First-principles data

Task: estimate the r2SCAN meta-GGA result for Y3Fe2Sn4 (P-1).
Answer: ΔH_f -0.51 eV/atom

Q: What does r2SCAN+rVV10 give for La2InSb4 (P-4m2)?
A: The ΔH_f is -0.92 eV/atom.

Task: estimate the r2SCAN meta-GGA result for LiBH2 (Cm).
Answer: ΔH_f -0.34 eV/atom

Task: estimate the r2SCAN meta-GGA result for Ir4Pt (I4/m).
Answer: ΔH_f 0.05 eV/atom

Q: What does r2SCAN meta-GGA give for Ag2PdZn3 (P4/mmm)?
A: The ΔH_f is -0.21 eV/atom.

Q: What does r2SCAN meta-GGA give for Y3Co2Si7 (Amm2)?
A: The ΔH_f is -0.63 eV/atom.

Task: estimate the r2SCAN meta-GGA result for BaIrV2O8 (P-3).
Answer: ΔH_f -2.31 eV/atom

Q: What does r2SCAN meta-GGA give for Ti2Mn2Ir2GaAl (C222)?
A: The ΔH_f is -0.69 eV/atom.

Task: estimate the r2SCAN meta-GGA result for TiMnFeSn (F-43m).
Answer: ΔH_f -0.18 eV/atom

Task: estimate the r2SCAN meta-GGA result for Ca2PdPt3Zn4 (P-4m2).
Answer: ΔH_f -0.74 eV/atom

Q: What does r2SCAN meta-GGA give for Al3BMgO9Si (Pnma)?
A: The ΔH_f is -3.14 eV/atom.

Task: estimate the r2SCAN+rVV10 result for FrLiMgS2 (I-4m2).
Answer: ΔH_f -1.59 eV/atom

Task: estimate the r2SCAN meta-GGA result for RbCu2(SO4)2(OH)·H2O (Cm).
Answer: ΔH_f -1.34 eV/atom

Task: estimate the r2SCAN+rVV10 result for RbSb (P2_1/c).
Answer: ΔH_f -0.57 eV/atom
In the lab, RbSb (P212121) shows a formation enthalpy of -100 kJ/mol (298.15 K, National Bureau of Standards selected value).

Task: estimate the r2SCAN+rVV10 result for C9H15NO (P2_1).
Answer: ΔH_f -0.23 eV/atom

Q: What does r2SCAN+U give for CaFeMgNaO12Si4 (C2)?
A: The ΔH_f is -2.97 eV/atom.

Task: estimate the r2SCAN meta-GGA result for TmZn3 (Pnma).
Answer: ΔH_f -0.41 eV/atom

Q: What does r2SCAN+rVV10 give for AgBaLaSe3 (Cmcm)?
A: The ΔH_f is -1.87 eV/atom.

Q: What does r2SCAN meta-GGA give for F6PuTl2 (P4_2/mnm)?
A: The ΔH_f is -2.99 eV/atom.

Q: What does r2SCAN+rVV10 give for RbCuWS4 (P21/m)?
A: The ΔH_f is -0.83 eV/atom.

Q: What does r2SCAN+U give for CaF6RbV (Imma)?
A: The ΔH_f is -3.53 eV/atom.

Q: What does r2SCAN meta-GGA give for InPt2Zr (P6_3/mmc)?
A: The ΔH_f is -0.96 eV/atom.

Q: What does r2SCAN meta-GGA give for FeRh4Si2 (R-3m)?
A: The ΔH_f is -0.68 eV/atom.

Task: estimate the r2SCAN meta-GGA result for Ga3N3Ti4Zr2 (C2/c).
Answer: ΔH_f -1.33 eV/atom